Simulation summary

formula & symmetry & case & observed & theory & remark & result \\
\hline
PdCo8 & I4/mmm & +1% biaxial strain in the (001) plane & - & r2SCAN meta-GGA & - & volume per atom 11.4 Å3/atom \\
PdGeS$_{4}$ & P2/m & - & - & SevenNet-l3i5 (machine-learned potential) & doubtful: it includes the strain energy of another functional's geometry & formation energy per atom -0.19 eV atom⁻¹ \\
yttrium aluminum nitride (YAlN$_{2}$) & P3m1 & - & - & AM05 & - & volume per atom 14.2 Å3/atom \\
Mg4Ag3In & P4/mmm & - & - & HSE06 hybrid DFT & - & formation energy per atom -0.19 eV atom⁻¹ \\
Sc2IrSn & P4/mmm & - & - & r2SCAN meta-GGA & - & volume per atom 19.7 Å3/atom \\
Ba2Ga3Si & P6/mmm & -3% biaxial strain in the (11-20) plane, other dimensions held & - & optPBE-vdW & - & density of states N(E) averaged over approximately E$_{F}$ ± 0.4 eV 0.497 states/eV per atom; strain energy 17.52 meV per atom; direction-averaged in-plane stress σ$_{ip}$ (positive for tension) -3.511 GPa \\
scandium silver selenide (ScAgSe$_{2}$) & R3m & uniaxial [0001] strain of +1.5% & - & r2SCAN meta-GGA & - & lowest Γ-point phonon frequency excluding acoustic modes (imaginary reported as negative) 44.66 cm-1; ⟨ε$_{∞}$⟩ 8.421; mean long-wavelength refractive index 2.902 \\
intermetallic Ni$_{2}$CuAl$_{3}$ & P$\bar{3}$m1 & - & - & HSE06 hybrid DFT & - & lowest Γ-point phonon frequency excluding acoustic modes (imaginary reported as negative) 119.7 cm-1 \\
W4Ru & I4/mmm & - & - & DFT (PBEsol) & - & basal-plane ρλ 5.593 10⁻¹⁶ Ω m²; (ρλ)_c 6.892 10⁻¹⁶ Ω m²; Poisson's ratio (Voigt–Reuss–Hill average) 0.362; polycrystalline P-wave velocity 4.948 km/s; transverse acoustic velocity v$_{T}$ in polycrystalline form 2.301 km/s; Debye temperature from elastic constants 310.6 K \\
intermetallic RhCu & P4/mmm & - & - & r2SCAN+rVV10 & - & volume per atom 12.8 Å3/atom \\
Ag$_{2}$TeI$_{6}$ & R$\bar{3}$ & - & - & rVV10 & - & hole eff. mass (directional harmonic avg.) 0.894 m₀; G$_{H}$ 8.14 GPa; E$_{VRH}$ 21.67 GPa; elastic tensor component C$_{11}$ 36.45 GPa; elastic tensor component C$_{12}$ 17.43 GPa \\
Mo6AlGe & Pm-3 & - & - & DFT-LDA & - & density of states N(E) averaged over approximately E$_{F}$ ± 0.2 eV 0.494 states/eV per atom \\
anatase TiO$_{2}$ & - & under biaxial strain of +1.6% in the (001) plane & unstrained TiO2 (I41/amd): volume 11.37 Å³/atom (298 K, diffraction) & Buckingham (force field) & - & volume per atom 11.5 Å3/atom \\
intermetallic RuCuGaAl & F$\bar{4}$3m & - & - & HSE06 hybrid DFT & - & bulk modulus B$_{0}$ 173 GPa \\
intermetallic W$_{2}$CrMo$_{3}$ & Amm2 & - & - & RPA@r2SCAN & - & energy relative to the composition-weighted average of WCr$_{2}$ and WMo$_{2}$ in their I4/mmm forms 10.71 meV per atom \\
gold silver tin antimonide (Au$_{2}$Ag$_{2}$SnSb) & I4mm & at the lattice parameters of Au$_{2}$Cu$_{2}$SnSb & - & r2SCAN meta-GGA & - & lowest Γ-point phonon frequency excluding acoustic modes (imaginary reported as negative) 47.56 cm-1 \\